Calculated properties

Measurements on WS2 (P63/mmc) find a highest zone-centre phonon of 438 cm⁻¹ (at 300 K, by infrared reflectance, on a pressed pellet). vdW-DF-C09 gives 2H-WS$_2$ (remark: without LO-TO splitting) a highest zone-center phonon of 436 cm-1. PET-MAD-S 1.6+D3(BJ) (machine-learned potential) predicts that a sheet of PtTe$_2$ (remark: without LO-TO splitting) has a highest zone-center phonon of 176 cm-1. PBEsol predicts that C11b CuHf$_2$ (+0.8% biaxial strain in the (001) plane) (remark: without LO-TO splitting) has a highest zone-center phonon of 162 cm-1. PBEsol gives monoclinic ScYSi$_2$O$_7$ (C2, No. 5) (+3.6% biaxial strain in the (001) plane, other dimensions held) (remark: without LO-TO splitting) a highest zone-center phonon of 986 cm-1. PET-MAD-S 1.6 (machine-learned potential) predicts that YAlO3 (R-3c) (+1.5% biaxial strain in the (0001) plane, other dimensions held) (remark: without LO-TO splitting) has a highest zone-center phonon of 741 cm-1. In the lab, Si0.75Ge0.25 (diamond-type random alloy, Fd-3m) shows a highest zone-centre phonon of 502 cm⁻¹ (film, 300 K, Raman scattering). GFN1-xTB (tight binding) gives GeSi3 (P21/m) (remark: without LO-TO splitting) a highest zone-center phonon of 445 cm-1. PBEsol gives trigonal InGaCu$_2$O$_4$ (P$\bar{3}$m1, No. 164) (remark: without LO-TO splitting) a highest zone-center phonon of 724 cm-1. Experiment gives unstrained Se (trigonal, P3121) a highest zone-centre phonon of 237 cm⁻¹ (A1 mode, Raman scattering). PBE+D3(BJ) gives trigonal Se (P3$_2$21, No. 154) (-1.2% biaxial strain in the (0001) plane) (remark: without LO-TO splitting) a highest zone-center phonon of 201 cm-1. optB88-vdW gives tetragonal La$_2$PN (P4/mmm, No. 123) (remark: without LO-TO splitting) a highest zone-center phonon of 265 cm-1. PET-OMat-S (machine-learned potential) predicts that monoclinic Ni$_3$CoGeSi$_3$ (Pm, No. 6) (remark: without LO-TO splitting) has a highest zone-center phonon of 401 cm-1. Measurements on unstrained Ti4AlN3 (P63/mmc) find a highest zone-centre phonon of 592 cm⁻¹ (300 K, Raman scattering). GFN1-xTB (tight binding) predicts that Ti4AlN3 (P63/mmc) (+2% biaxial strain in the (0001) plane) (remark: without LO-TO splitting) has a highest zone-center phonon of 468 cm-1. r2SCAN+SOC gives trigonal HgCdSTe (P3m1, No. 156) (remark: without LO-TO splitting) a highest zone-center phonon of 255 cm-1. SevenNet-l3i5 (machine-learned potential) predicts that monoclinic Al$_4$NiPt$_2$Co (Pm, No. 6) (remark: without LO-TO splitting) has a highest zone-center phonon of 348 cm-1. MACE-MPA-0 (machine-learned potential) predicts that tetragonal NbTiBa$_2$O$_6$ (P4/mmm, No. 123) (at 5 GPa) (remark: without LO-TO splitting) has a highest zone-center phonon of 504 cm-1. PET-MAD-S 1.6+D3(BJ) (machine-learned potential) gives trigonal Cd$_3$S$_2$Se (P3m1, No. 156) (remark: without LO-TO splitting) a highest zone-center phonon of 296 cm-1. LDA predicts that CuPt-ordered GaInSb$_2$ (at 4 GPa) (remark: without LO-TO splitting) has a highest zone-center phonon of 236 cm-1. LDA predicts that tetragonal AlGaTi$_2$ (P4/mmm, No. 123) (+0.75% biaxial strain in the (001) plane) (remark: without LO-TO splitting) has a highest zone-center phonon of 312 cm-1. PBEsol predicts that Zn3SSe2 (P3m1) (+0.5% uniaxial strain along [1-100]) (remark: without LO-TO splitting) has a highest zone-center phonon of 308 cm-1. Experimentally, CaB6 (Pm-3m) has a highest zone-centre phonon of 1291 cm⁻¹ (13 K, Raman scattering). PBEsol predicts that cubic CaB$_6$ (Pm$\bar{3}$m, No. 221) (remark: doubtful: differences from other cells or methods may come from unequal k-meshes, smearings or other settings; without LO-TO splitting) has a highest zone-center phonon of 1286 cm-1. MACE-MPA-0 (machine-learned potential) predicts that hexagonal ScMg$_4$Ca (P$\bar{6}$m2, No. 187) (remark: without LO-TO splitting) has a highest zone-center phonon of 295 cm-1. MACE-MPA-0 (machine-learned potential) gives orthorhombic Cd$_3$CSe (Pmmm, No. 47) (remark: doubtful: it relaxed to a cell whose proportions differ from the given one's by over 8%; without LO-TO splitting) a highest zone-center phonon of 494 cm-1. PET-OMat-S (machine-learned potential) gives Ru4GeSi3 (R3) (remark: without LO-TO splitting) a highest zone-center phonon of 420 cm-1. PET-OMAD-S (machine-learned potential) predicts that monoclinic In$_2$Al$_3$P$_3$Sb$_2$ (Cm, No. 8) (remark: without LO-TO splitting) has a highest zone-center phonon of 410 cm-1. PBEsol gives rhombohedral MgPbSeTe (R3m, No. 160) (remark: without LO-TO splitting) a highest zone-center phonon of 202 cm-1.